When In5PSb4 (R3m) (-2.25% uniaxial strain along [0001]) is calculated with PET-OMAD-S (machine-learned potential), the volume is 32 Å³/atom.
We ran PET-OMat-S (machine-learned potential) on InGaO3 (R-3) (-2.4% uniaxial strain along [1-100]) and found that its volume is 12 Å³/atom. In the lab, unstrained InGaO3 (P63/mmc) shows a volume of 11.42 Å³/atom (diffraction).
We ran MACE-MPA-0 (machine-learned potential) on GaInBN3 (P3m1) and found that its volume is 11 Å³/atom.
When tungstia (P-421m) is calculated with DFT (PBEsol), the volume is 14 Å³/atom. Experiment gives WO3 (P21/c) a volume of 13.22 Å³/atom (diffraction).
When In2NAs (P3m1) (+1% biaxial strain in the (0001) plane) is calculated with MACE-MPA-0 (machine-learned potential), the volume is 22 Å³/atom.
We ran MS2 on purple plague (gold dialuminide) (Fm-3m) (at 16 GPa) and found that its volume is 16 Å³/atom. Measurements on AuAl2 (Fm-3m) at ambient pressure find a volume of 18.00 Å³/atom (diffraction).
When Pt3Pd5Ge8 (Pm) (+1% biaxial strain in the (100) plane) is calculated with MACE-MPA-0 (machine-learned potential), the volume is 17 Å³/atom.
When Si7C3Ge4 (Imm2) (at 2.5 GPa) is calculated with GFN1-xTB (tight binding), the volume is 17 Å³/atom.
We ran PET-OMat-S+D3(BJ) (machine-learned potential) on wurtzite gallium mononitride and found that its volume is 12 Å³/atom. Experiment gives GaN (P63mc) a volume of 11.52 Å³/atom (diffraction).
We ran DFT (PBEsol) on TiNbCu3 (I4mm) and found that its volume is 14 Å³/atom.
We ran r2SCAN meta-GGA on Al3BN4 (Cmc21) and found that its volume is 9 Å³/atom.
We ran PET-OMAD-S (machine-learned potential) on Zr2Ti3N5 (C2/m) and found that its volume is 10 Å³/atom.
When SiGe5N8 (Pm) is calculated with PET-OMat-S (machine-learned potential), the volume is 12 Å³/atom.
We ran DFT (PBE) on L10 AuAg (P4/mmm) (+0.5% biaxial strain in the (100) plane) and found that its volume is 18 Å³/atom.
We ran DFT (PBEsol) on Na2AgScF6 (Fm-3m) and found that its volume is 16 Å³/atom.
When InAlN2 (P3m1) (+0.5% biaxial strain in the (0001) plane) is calculated with DFT (PBEsol), the volume is 13 Å³/atom.
We ran DFT (PBEsol) on KNi2In9 (P6/mmm) (+1% biaxial strain in the (11-20) plane) and found that its volume is 24 Å³/atom. As measured, unstrained KNi2In9 (P6/mmm) has a volume of 23.64 Å³/atom (293 K, diffraction).
We ran PET-OMat-S (machine-learned potential) on Si3P4 (P63/m) (at 2 GPa) and found that its volume is 21 Å³/atom.
When GeSiO4 (I41md) (-0.5% uniaxial strain along [110]) is calculated with rigid-ion Morse (force field), the volume is 9 Å³/atom.
When BaTiGe (P4/nmm) (+1.6% biaxial strain in the (001) plane) is calculated with r2SCAN meta-GGA, the volume is 33 Å³/atom.
We ran PET-OMAD-S (machine-learned potential) on MgCdZn2S4 (P3m1) (-2% uniaxial strain along [0001]) and found that its volume is 21 Å³/atom.
When WMo3 (P4/mmm) is calculated with EAM (force field), the volume is 16 Å³/atom.
When In5N2P3 (Cm) (-1% biaxial strain in the (11-20) plane) is calculated with r2SCAN meta-GGA, the volume is 21 Å³/atom.
We ran DFT (PBE) on silver monochloride (P63mc) and found that its volume is 28 Å³/atom. In experiments on AgCl (Fm-3m), the volume is 21.33 Å³/atom (diffraction).